Computed values

| Formula | Symmetry | System | Theory | Remark | Result | experimental value |
|---|---|---|---|---|---|---|
| magnesite (MgCO3) | R-3c, No. 167 | - | DFT-PBEsol | without LO-TO splitting | top zone-centre optical mode 1448 cm-1 | highest zone-centre phonon = 1446 cm⁻¹ (single crystal, Raman) |
| MgZnSe2 | Cm | - | DFT-PBEsol | - | bulk modulus 55 GPa | - |
| defect chalcopyrite CdGa2Te4 | I-4, No. 82 | - | SCAN | doubtful | average electron effective mass 0.32 m_0 | - |
| Cd2HgS3 | Imm2, No. 44 | - | DFT-PBEsol | without LO-TO splitting | top zone-centre optical mode 291 cm-1 | - |
| β-brass (ZnCu) | Pm-3m | - | DFT (r2SCAN) | - | e-ph coupling constant 0.299; electron mean free path (EMFP) at 300 K 18.53 nm | - |
| hexagonal CdTe | - | - | DFT (LDA) | - | calculated minimum direct energy gap 0.703 eV | CdTe (P63mc): band gap = 1.47 eV (film, UV-Vis absorption) |
| ordered Sc0.25Ga0.25Al0.5N | R3m, No. 160 | - | DFT-PBEsol | - | average electron effective mass 0.53 m_0 | - |
| Ca2ZnN2 | I4/mmm, No. 139 | at 16 gigapascals | DFT-PBE | without LO-TO splitting | top zone-centre optical mode 721 cm-1 | - |
| L21 HfAu2In | - | - | DFT-PBEsol | - | ν_VRH 0.404 | - |
| zincblende BP | F-43m, No. 216 | +1.5% biaxial strain parallel to (001) | DFT-PBEsol | - | isotropic aggregate VP 11.16 km/s; aggregate shear-wave velocity VS 7.332 km/s; ΘD (elastic) 1050 K | unstrained BP (F-43m): Debye temperature = 985 K |
| ZrHfC2 | P4/mmm | - | PET-OMAD-S (machine-learned potential) | - | G_VRH 147.2 GPa; polycrystalline Young's modulus (Hill) 362.4 GPa; C11 416.4 GPa; C12 171.3 GPa; C13 85.55 GPa; C33 500.3 GPa | - |
| SiPt | Pmma | - | DFT-PBEsol | - | density 12.96 g/cm3; avg. NN distance rNN 2.519 Å; a-axis lattice constant 4.750 Å; length of lattice vector b 2.833 Å; c-axis lattice parameter 4.250 Å; average distance from the Si site to its 12 nearest neighbors 2.748 Å | SiPt (MnP type, Pnma): density = 12.394 g/cm³ (X-ray density) |
| Ga2AlP2Sb | I-4m2 | - | DFT (LDA) | - | average volume per atom 22.4 Å³/atom | - |
| MgZn2S2Se | I-4m2, No. 119 | - | DFT-PBEsol | - | wavenumber of the lowest-lying optical phonon at the Brillouin zone centre (negative if imaginary) 74.65 cm-1; mean electronic dielectric constant ε∞ 5.705; average κL at 300 K 12.20 W/mK; κ_lat ⊥ c at 300 K 13.65 W/mK; mean κ_lat of the monoisotopic crystal at T = 300 K 12.59 W/mK; direction-averaged n(0) 2.389 | - |
| Al | - | - | DFT-PBE | - | DOS within ~0.2 eV of EF 0.414 states/eV per atom; unscreened plasma energy averaged over polarisation directions 12.50 eV; ρ × λ (directional average) 4.987 10⁻¹⁶ Ω m² | plasma energy = 14.8 eV, product of resistivity and mean free path = 7.6 10⁻¹⁶ Ω m² (single crystal, by Fuchs' model, residual resistivity against thickness) |
| Hf2VB6 | R-3m, No. 166 | - | TPSS | doubtful: it includes the strain energy of another functional's geometry | formation energy per atom -0.91 eV/atom | - |